First-principles data

Ag2Nb3 (I4/mmm, No. 139) | r2SCAN | average volume per atom: 18 Å^3/atom
Sc3Lu3Se4S4 (P-1, No. 2) | r2SCAN | average volume per atom: 23 Å^3/atom
BiInCs2I6 (R3, No. 146) | PBEsol | average volume per atom: 47 Å^3/atom
Sn3In3Au3Pd (P3m1, No. 156) | r2SCAN | average volume per atom: 23 Å^3/atom
Ir3CoCe2B4C2 (C222, No. 21) | MACE-MPA-0 (machine-learned potential) | average volume per atom: 12 Å^3/atom
Ni4PdCo (P3m1, No. 156) | PBEsol | average volume per atom: 11 Å^3/atom
L12 Ni3Fe | EAM (force field) | average volume per atom: 10 Å^3/atom; vs measured: volume = 11.14 Å³/atom (diffraction)
Sn3Ge3Se2S2Te2 (Cm, No. 8) | PBEsol | average volume per atom: 25 Å^3/atom
BaScAu (P4/nmm) | PET-OMAD-S (machine-learned potential) | average volume per atom: 29 Å^3/atom
Zr2ThO6 (C2/m, No. 12) | SevenNet-0 (machine-learned potential) | average volume per atom: 15 Å^3/atom
OsRu2Zn3F18 (P3, No. 143) | SevenNet-0 (machine-learned potential) | average volume per atom: 14 Å^3/atom
ordered In0.6Al0.4P0.2As0.8 (Imm2, No. 44) | PBEsol | average volume per atom: 25 Å^3/atom